| Formula | Space group | System | Method | Remark | Result | measured |
|---|---|---|---|---|---|---|
| Hf2WIn | P4/mmm, tetragonal | - | AM05 | - | Debye temperature from elastic constants 271.0 K | - |
| SrCaNBr | P6_3mc, hexagonal | on the lattice of SrCaNI | hybrid DFT (HSE06) | - | theoretical Eg 2.79 eV | - |
| ScGaWO6 | P-31c, trigonal | - | DFT-PBEsol | - | compression modulus 190 GPa | - |
| Nb4InC2P | P-6m2, hexagonal | - | DFT-PBEsol | - | compression modulus 193 GPa | - |
| η-AuSn4 | Ccce, orthorhombic | +1.6% uniaxial strain along [100] | hybrid DFT (HSE06) | doubtful | strain energy Es 1.003 meV/atom | - |
| Ti2WAl5 | Pmm2 | - | rev-vdW-DF2 | - | ΔHf -0.27 eV per atom | - |
| Ta5NbAs2P4 | P1, triclinic | - | DFT-PBEsol | - | compression modulus 206 GPa | - |
| Ag3Cd | Pm-3m, cubic | - | PBEsol+SOC | - | ΔHf -0.06 eV per atom | - |
| AsPO2F2 | P1, triclinic | - | HSE06+D3(BJ) | - | theoretical Eg 4.94 eV | - |
| KN3 | R-3m, rhombohedral | +2.25% shear strain between [1-100] and [11-20] | PET-OMat-S+D3(BJ) (machine-learned potential) | - | strain energy Es 0.195 meV/atom; τ 0.141 GPa | - |
| ZnPbF6 | R-3, rhombohedral | - | DFT (r2SCAN) | - | c-axis lattice parameter 14.32 angstrom; crystal density 5.804 g cm⁻³; mean nearest-neighbor separation 2.022 angstrom | a = 5.21, c = 14.15 Å |
| Co2Ni2GeSi | P4mm | - | DFT (r2SCAN) | - | density of states N(E) averaged over approximately EF ± 0.2 eV 0.650 states/eV per atom; electron spin polarization in an energy window around EF -76.04 %; largest on-site spin moment 1.159 μ_B | - |
| La3SnO | Pm-3m, cubic | +1.6% biaxial strain in the (001) plane | AM05 | - | mean atomic volume 25.4 Å³ per atom | - |
| O | Cmcm, orthorhombic | - | PBEsol+SOC | - | theoretical Eg (direct) 1.197 eV | - |
| BaSrGe | F-43m | on the lattice of BaSrSi | M05-2X | - | theoretical Eg 2.21 eV | - |
| CaPtLi2 | P4/mmm, tetragonal | - | optPBE-vdW | - | compression modulus 38 GPa | - |
| NbPt3 | Pm-3m | +1% biaxial strain in the (001) plane | DFT (LDA) | - | density of states N(E) averaged over approximately EF ± 0.2 eV 1.381 states/eV per atom; mean Fermi velocity ⟨vF⟩ 2.325 10⁵ m/s | - |
| YHf2 | R-3m, rhombohedral | - | DFT (r2SCAN) | - | product of resistivity and electron mean free path along the c direction 19.29 10⁻¹⁶ Ω m² | - |
| FeNi2HgN | P4/mmm | - | DFT (LDA) | - | density of states N(E) averaged over approximately EF ± 0.4 eV 0.933 states/eV per atom; electron spin polarization in an energy window around EF -27.52 %; largest on-site spin moment 1.952 μ_B | - |
| RuCu2Al3 | P-3m1, trigonal | - | PET-MAD-S 1.6 (machine-learned potential) | without LO-TO splitting | highest phonon wavenumber at q = 0 (without LO–TO splitting) 332 cm-1 | - |
| MgMoSe4 | C2/c, monoclinic | +3% biaxial strain in the (010) plane | r2SCAN+rVV10 | without LO-TO splitting | highest phonon wavenumber at q = 0 (without LO–TO splitting) 336 cm-1 | - |
| In2GaSb3 | P3m1, trigonal | - | DFT-PBEsol | - | Debye temperature from elastic constants 208.3 K | - |
| La2PtSe | R-3m, rhombohedral | - | rev-vdW-DF2 | - | lowest zone-center optical phonon frequency (negative if imaginary) 77.96 cm-1 | - |
| B4P2AsSb | P-4m2, tetragonal | - | HLE17 | - | harmonic average of the effective mass of holes over crystal directions 0.283 m_0 | - |
| W2GaC | P6_3/mmc, hexagonal | - | DFT-PBEsol | - | compression modulus 225 GPa | - |
| AuAsTe4 | C2/m, monoclinic | +0.75% uniaxial strain along [100] | DFT-PBEsol | - | lowest zone-center optical phonon frequency (negative if imaginary) 46.55 cm-1 | - |
| ZrSiC2 | P6_3mc, hexagonal | - | DFT (r2SCAN) | - | mean atomic volume 13.3 Å³ per atom | - |
| ZrTaSi | Imma | - | PET-OMAD-S (machine-learned potential) | - | mean atomic volume 17.6 Å³ per atom | - |
| Rb2SF4Br2 | I4/mmm | - | DFT (r2SCAN) | doubtful | me* 0.51 m_0 | - |
| BaCaNi | P2_1/m, monoclinic | - | DFT (r2SCAN) | - | lowest zone-center optical phonon frequency (negative if imaginary) 45.54 cm-1 | - |
| BaIrGeO6 | P312, trigonal | - | mBEEF | not the ground state | ΔHf -1.73 eV per atom | - |
| Li2SnSTe2 | P3m1, trigonal | - | PET-OMAD-S (machine-learned potential) | - | elastic constant C44 21.75 GPa; ν (Hill average) 0.341; longitudinal acoustic velocity (polycrystalline average) 3.283 km/s; shear sound speed (polycrystalline) 1.614 km/s; Debye temperature from elastic constants 190.7 K | - |